Computed values

When Lu₂H₂TeSe (P3m1, No. 156) (start: r²SCAN) is calculated with G0W0 from r²SCAN, the least direct gap by G0W0 from r2SCAN is 2.60 eV and the excess of the least direct gap over the band gap by G0W0 from r2SCAN is 0.00 eV. When HgCl (P2₁/c, No. 14) (start: r²SCAN) is calculated with G0W0 from r²SCAN, the least direct gap by G0W0 from r2SCAN is 4.30 eV and the excess of the least direct gap over the band gap by G0W0 from r2SCAN is 0.09 eV. We ran G0W0 from r²SCAN on RbSb (P3₁21, No. 152) (start: r²SCAN) and found that its least direct gap by G0W0 from r2SCAN is 1.80 eV and its excess of the least direct gap over the band gap by G0W0 from r2SCAN is 0.05 eV. Experiment gives RbSb (P212121) a band gap of 0.88 eV. We ran G0W0 from r²SCAN on LiBiS₂ (R3̄m, No. 166) (start: r²SCAN) and found that its least direct gap by G0W0 from r2SCAN is 2.14 eV and its excess of the least direct gap over the band gap by G0W0 from r2SCAN is 0.00 eV. When LiBeN (P2₁/c, No. 14) is calculated with G0W0 from r²SCAN, the least direct gap by G0W0 from r2SCAN is 4.96 eV and the excess of the least direct gap over the band gap by G0W0 from r2SCAN is 0.27 eV. When SiHCl3 (Pnma) (start: r²SCAN) is calculated with G0W0 from r²SCAN, the least direct gap by G0W0 from r2SCAN is 9.83 eV and the excess of the least direct gap over the band gap by G0W0 from r2SCAN is 0.03 eV. We ran G0W0 from r²SCAN on β-LiAsSe₂ and found that its least direct gap by G0W0 from r2SCAN is 1.37 eV and its excess of the least direct gap over the band gap by G0W0 from r2SCAN is 0.07 eV. In experiments on LiAsSe2 (Cc), the band gap is 1.06 eV (powder). We ran G0W0 from r²SCAN on ZnSi₂S₅ (C222, No. 21) and found that its least direct gap by G0W0 from r2SCAN is 4.85 eV and its excess of the least direct gap over the band gap by G0W0 from r2SCAN is 0.36 eV. We ran G0W0 from r²SCAN on K₂MgSc₂S₅ (R3m, No. 160) (start: r²SCAN) and found that its least direct gap by G0W0 from r2SCAN is 3.64 eV and its excess of the least direct gap over the band gap by G0W0 from r2SCAN is 0.68 eV. We ran G0W0 from r²SCAN on orthorhombic β-LiAlO₂ (start: r²SCAN) and found that its least direct gap by G0W0 from r2SCAN is 8.73 eV and its excess of the least direct gap over the band gap by G0W0 from r2SCAN is 0.23 eV. We ran G0W0 from r²SCAN on ordered Cd₀.₅Zn₀.₅S (Pna2₁, No. 33) (start: r²SCAN) and found that its least direct gap by G0W0 from r2SCAN is 2.99 eV and its excess of the least direct gap over the band gap by G0W0 from r2SCAN is 0.00 eV. When NaClO₄·H₂O (Pna2₁, No. 33) (start: r²SCAN) is calculated with G0W0 from r²SCAN, the least direct gap by G0W0 from r2SCAN is 10.04 eV and the excess of the least direct gap over the band gap by G0W0 from r2SCAN is 0.02 eV.